Simulation summary

| Formula | Space group | Case | Method | Remark | Result | observed |
|---|---|---|---|---|---|---|
| trigonal MoHfN2 | No. 156 | Na replacing Hf, 1 in 9 | DFT-PBEsol | - | lattice constant a 2.970 Å; lattice constant c 5.494 Å; mean distance from the doped site to its 6 nearest neighbours 2.307 Å; change in volume per atom -0.382 % | - |
| MoSSe | P3m1 | Br substituting for Se (site 3 of 4), 8.33% Br | PBE+D3(BJ) | - | lattice constant a 3.209 Å; lattice constant c 24.86 Å; mean distance from the doped site to its 3 nearest neighbours 2.628 Å; change in volume per atom 0.051 % | - |
| monoclinic Sn2PbO3 | No. 11 | - | PBE+D3(BJ) | - | lattice constant a 4.841 Å; lattice constant b 3.905 Å; lattice constant c 11.70 Å; density 7.397 g/cm³; mean distance to the nearest neighbour 2.230 Å; β of the conventional cell 90.69 ° | - |
| brookite (TiO2) | - | Zr replacing Ti, 1 in 16 | DFT-PBE | - | lattice constant a 5.195 Å; lattice constant b 9.309 Å; lattice constant c 5.527 Å; mean distance from the doped site to its 6 nearest neighbours 2.087 Å; change in volume per atom 1.468 % | - |
| AlCu | P4/mmm | under +1.5% of biaxial strain in the (001) plane | DFT-PBEsol | - | lattice constant a 2.860 Å; lattice constant c 3.210 Å | - |
| tetragonal CrCuTe2 | No. 115 | - | rev-vdW-DF2 | - | lattice constant a 4.010 Å; lattice constant c 6.074 Å; density 6.303 g/cm³; mean distance to the nearest neighbour 2.634 Å; mean spacing of the layers 6.074 Å | - |
| monoclinic Bi3SbSe2Te4 | No. 8 | - | PBE+D3(BJ) | - | lattice constant a 7.421 Å; lattice constant b 4.283 Å; lattice constant c 19.80 Å | - |
| tetragonal HfCo2Si2 | No. 139 | In replacing Si, 10% In | DFT-PBEsol | - | lattice constant a 3.724 Å; lattice constant c 9.650 Å; mean distance from the doped site to its 5 nearest neighbours 2.431 Å; change in volume per atom 3.277 % | - |
| tetragonal Al2Hf3Ca3C2 | No. 115 | W replacing Hf (12-fold site), 8.33% W | DFT-PBE | - | lattice constant a 4.635 Å; lattice constant c 9.434 Å; mean distance from the doped site to its 2 nearest neighbours 2.153 Å; change in volume per atom -1.328 % | - |
| orthorhombic ZnCd2MgTe4 | No. 38 | Bi replacing Te (next to 2 Cd, 1 Mg and 1 Zn), 1 in 16 | DFT-r2SCAN | - | lattice constant a 4.519 Å; lattice constant b 9.098 Å; lattice constant c 12.96 Å; mean distance from the doped site to its 4 nearest neighbours 2.823 Å; change in volume per atom 0.434 % | - |
| BaAgO2 | - | (001) film, about 9 Å thick (on the ordered crystal's own axes) | DFT-PBE | - | lattice constant a 3.906 Å; lattice constant b 17.46 Å; mean distance to the nearest neighbour 2.209 Å; height between the outermost atoms 6.896 Å | - |
| CdHgSe2 | P-4m2 | - | DFT-PBEsol | - | lattice constant a 4.333 Å; lattice constant c 6.103 Å | - |
| hexagonal TaSe2 | No. 194 | - | PBE+D3(BJ) | - | lattice constant a 3.422 Å; lattice constant c 12.67 Å; density 8.759 g/cm³; mean distance to the nearest neighbour 2.595 Å; mean spacing of the layers 6.335 Å | a = 3.436 Å (2H (C27)), density 8.669 g/cm³ (2H) |
| rhombohedral Sn2Co3S2 | No. 166 | - | DFT-PBE | - | lattice constant a 5.387 Å; lattice constant c 13.16 Å | a = 5.367, c = 13.17 Å (powder XRD) |
| trigonal AlGa3In2N6 | No. 156 | O replacing N (site 3 of 6), 1 in 24 | DFT-PBEsol | - | lattice constant a 3.284 Å; lattice constant c 16.22 Å; mean distance from the doped site to its 4 nearest neighbours 2.105 Å; change in volume per atom 0.749 % | - |
| rhombohedral SnSi5C6 | No. 146 | In replacing Si (site 1 of 3), 10% In | DFT-PBEsol | - | lattice constant a 5.521 Å; lattice constant c 15.88 Å; mean distance from the doped site to its 4 nearest neighbours 2.151 Å; change in volume per atom 3.970 % | - |
| Ag | - | - | DFT-PBE | - | lattice constant a 4.147 Å; density 10.05 g/cm³; mean distance to the nearest neighbour 2.932 Å; shortest distance between two atoms 2.932 Å | a = 4.09 Å (fcc, 300 K, derived from recommended density), density 10.53 g/cm³ (polycrystal, rod) |
| MnO2 | P42nm | Nb substituting for Mn, 1 in 12 | DFT-PBE | - | lattice constant a 4.485 Å; lattice constant c 2.887 Å; mean distance from the doped site to its 6 nearest neighbours 1.971 Å; change in volume per atom 2.728 % | - |
| monoclinic Al2GaInN4 | No. 6 | - | DFT-PBE | - | lattice constant a 5.304 Å; lattice constant b 3.247 Å; lattice constant c 5.661 Å | - |
| AlVSe4 | I-4 | Mo substituting for V, 1 in 5 | DFT-PBEsol | - | lattice constant a 5.480 Å; lattice constant c 10.18 Å; mean distance from the doped site to its 4 nearest neighbours 2.339 Å; change in volume per atom 1.250 % | - |
| spinel CdCr2S4 | Fd-3m | Pt substituting for Cr, 12.5% Pt | DFT-PBEsol | - | lattice constant a 10.15 Å; mean distance from the doped site to its 6 nearest neighbours 2.417 Å; change in volume per atom 0.188 % | - |
| hexagonal Ga2SeS | No. 186 | under -1.5% of biaxial strain in the (0001) plane | PBE+D3(BJ) | - | lattice constant a 3.625 Å; lattice constant c 15.86 Å | - |
| monoclinic Bi2Sb2Se3Te3 | No. 8 | - | PBE+D3(BJ) | - | lattice constant a 7.287 Å; lattice constant b 4.206 Å; lattice constant c 19.57 Å; density 7.147 g/cm³; mean distance to the nearest neighbour 2.978 Å; mean distance from Sb to its 6 nearest neighbours 2.999 Å | - |
| hexagonal AlGaTi4C2 | No. 187 | B replacing C, 1 in 8 | DFT-PBEsol | - | lattice constant a 3.051 Å; lattice constant c 13.51 Å; mean distance from the doped site to its 6 nearest neighbours 2.142 Å; change in volume per atom 0.903 % | - |
| AuCuO | Cmme | Pb substituting for Cu, 1 in 8 | DFT-PBEsol | doubtful | lattice constant a 6.557 Å; lattice constant b 6.752 Å; change in volume per atom 4.407 % | - |
| tetragonal Pb2RbI5 | No. 140 | Se replacing I (4-fold site), 10% Se | DFT-PBEsol | - | lattice constant a 8.685 Å; lattice constant c 15.97 Å; mean distance from the doped site to its 4 nearest neighbours 3.078 Å; change in volume per atom -0.842 % | - |
| WGeSi | I4mm | Mo substituting for W, 1 in 9 | DFT-PBE | - | lattice constant a 3.286 Å; lattice constant c 8.084 Å; mean distance from the doped site to its 10 nearest neighbours 2.681 Å; change in volume per atom -0.066 % | - |
| KNbO3 | P4mm | W substituting for Nb, under +2.25% of biaxial strain in the (001) plane, 16.7% W | DFT (LDA) | - | lattice constant a 4.036 Å; lattice constant c 3.917 Å; mean distance from the doped site to its 6 nearest neighbours 1.949 Å; change in volume per atom -0.461 % | - |
| natisite-type TiLi2GeO5 | - | - | DFT-PBEsol | - | lattice constant a 6.609 Å; lattice constant c 4.420 Å; density 3.689 g/cm³; mean distance to the nearest neighbour 1.808 Å; mean distance from Ge to its 4 nearest neighbours 1.756 Å | a = 6.611, c = 4.437 Å (X-ray powder diffraction) |
| antiperovskite AlMn3N | No. 221 | - | DFT-PBEsol | - | lattice constant a 3.724 Å | a = 3.854 Å (polycrystal, 298 K, XRD) |
| ZrCl2 | - | free-standing 2D crystal | DFT-PBEsol | - | lattice constant a 3.360 Å; mean distance to the nearest neighbour 2.575 Å; height between the outermost atoms 3.385 Å; mean distance from Cl to its 3 nearest neighbours 2.575 Å | - |
| orthorhombic MoW2Si6 | No. 21 | - | DFT-r2SCAN | - | lattice constant a 4.579 Å; lattice constant b 7.939 Å; lattice constant c 6.597 Å; density 8.753 g/cm³; mean distance to the nearest neighbour 2.558 Å; shortest distance between two atoms 2.551 Å | - |